Simulation summary

## LuHgSn in P-62m
DFT-r2SCAN results
average volume per atom: 24.6 Å³ per atom

## K6O2(O2) in C2/m
DFT-r2SCAN results
theoretical E_g: 2.41 eV

## Ba2AsP5 in Cm
DFT-r2SCAN results
ΔE_f: -0.78 eV/atom

## Co7Na5F24 in P-1, triclinic
r2SCAN+U results
μ_0M_s: 0.05 T
energy by which FM order is favored over the best competing order: -55 meV per magnetic atom

## Zn2Pt3OsSc2 in R3m, rhombohedral
DFT-r2SCAN results
ρ_calc: 13.37 g/cm^3
energy of cohesion: 5.27 eV/atom
N(E_F): 0.28 per eV per atom

## Fe2CeB6 in Immm, orthorhombic
DFT-PBE results
ΔE_f: -0.56 eV/atom

## Co4Ti3Si4 in Immm, orthorhombic
DFT-PBE results
G: 99 GPa
Young's modulus: 252 GPa

## SnGa2BaS6 in P1, triclinic
HSEsol results
theoretical minimum direct band gap: 3.36 eV
theoretical band gap in the presence of spin-orbit coupling: 3.30 eV
ρ_calc: 4.09 g/cm^3
energy above the convex hull of competing phases: 33 meV per atom

## Zr2NiS4 in Cm, monoclinic
r2SCAN with spin-orbit coupling results
valence-band-edge spin splitting calculated with r²SCAN: 2 meV
Rashba spin-orbit coupling strength at the top of the valence band in r2SCAN: 0.10 eV Å
r²SCAN VB-edge uniaxial spin fraction: 53 %
overall uniaxial spin fraction at the valence band maximum in r²SCAN: 51 %
r2SCAN spin splitting at the conduction band minimum: 7 meV

## GaCoN2 in I-42d, tetragonal
DFT-r2SCAN results
ρ_calc: 5.91 g/cm^3
energy above the convex hull of competing phases: 242 meV per atom
energy of cohesion: 4.37 eV/atom
N(E_F): 0.28 per eV per atom

## Mn2Na3SbO6 in C2/m, monoclinic
PBEsol+DMFT at 600 K, paramagnetic results
largest single-axis instantaneous local moment from dynamical mean-field theory: 4.87 Bohr magnetons
largest persistent on-site moment along one axis in the paramagnetic DMFT solution: 4.9 Bohr magnetons
DMFT band gap in the paramagnetic phase: 3.0 eV

## K3P7 in R3m
DD-RSH-CAM results
offset of the lowest direct gap above the band gap calculated with DD-RSH-CAM: 0.14 eV

## MoCs2O2F4 in I4/mmm, tetragonal
r2SCAN+rVV10 results
magnetization M: 0.00 μB per atom

## NiSb2 in Pa-3, cubic
r2SCAN+rVV10 results
average volume per atom: 20.3 Å³ per atom
expt.: NiSb2 (Pnnm): volume 19.00 Å³/atom (diffraction)

## KCr2F6 in Cm
r2SCAN+U results
average volume per atom: 14.1 Å³ per atom

## Au2PbS2 in P41212, tetragonal
DFT-r2SCAN results
magnetization M: 0.00 μB per atom